DFT results

* palladium platinum mercury telluride PdPt3Hg2Te6 (#164): PET-OMat-S (machine-learned potential) elastic Debye temperature θ_D 157.6 K
* NiCuAl (P3m1), Pt substituting for Ni, 1 in 9: r2SCAN+rVV10 mean density of states in a window of roughly ±0.4 eV centred on E_F 0.557 states/eV per atom
* TiW2 (P-3m1), (0001) surface, 13.7 Å film: PBEsol work function Φ 4.1 eV
* Ge8S4TeSe3 (#8): HSE06 (remark: doubtful: it includes the strain energy of another functional's geometry) ΔH_mix relative to Ge2SSe (Pmn21) and Ge2STe (Pmn21) 3.529 meV atom⁻¹
* α-germanium selenide: LDA (VWN) calculated E_g^dir 0.786 eV [experiment: smallest direct gap = 1.15 eV (single crystal, room-temperature absorption)]
* titanium vanadium germanide TiVGe4 (#22), (110) surface plane, d_slab = 8.5 Å: r2SCAN mean density of states in a window of roughly ±0.2 eV centred on E_F 0.456 states/eV per atom, spin polarisation near the Fermi level 12.95 %, largest local spin magnetic moment μ_spin 1.678 μB
* BiSb3Se3Te3, 2D slab: PBEsol+D3(BJ) (remark: doubtful) electron affinity 4.2 eV
* scandium aluminum nitride ScAlN2 (#166), sulfur atom occupying a nitrogen lattice site (SN), 1 of 14 replaced: r2SCAN (remark: doubtful: it includes the strain energy of another functional's geometry) substitution energy 2.7 eV
* wurtzite indium nitride, (10-10) surface plane, d_slab = 12.4 Å: RPBE ionization potential (IP) 5.0 eV
* SnGeO4 (P-421m), (100) surface, 7.0 Å film: PBE0@PBE calculated E_g^dir 3.911 eV
* aluminum nitride (#216), (110) surface plane, d_slab = 12.4 Å: LDA electron affinity 3.3 eV [experiment: AlN (phase not stated): electron affinity = 1.9 eV (clean surface, approximate)]
* Ga5PAs2Sb2 (#160): PBEsol compression modulus 62 GPa
* zirconium titanium vanadium carbide Zr3Ti2VC6 (#12), (010) surface plane, d_slab = 14.3 Å: r2SCAN (remark: doubtful: it includes the strain energy of another functional's geometry) surface energy σ 3.3 J/m^2
* MoSTe (#164), neutral missing sulfur atom (VS), -0.8% biaxial strain in the (0001) plane of the ordered structure, 24-atom supercell: PBE+D3(BJ) mean outward relaxation of the nearest neighbours around the defect -0.022 Å, largest displacement of a host atom 0.048 Å
* In4P2AsSb (Pm): PET-OMat-S+D3(BJ) (machine-learned potential) volume 29 Å³ per atom
* HfZr2TiN4 (R3m), neutral Zr vacancy (site 1 of 2), 32-atom cell: PBE mean density of states in a window of roughly ±0.4 eV centred on E_F 0.296 states/eV per atom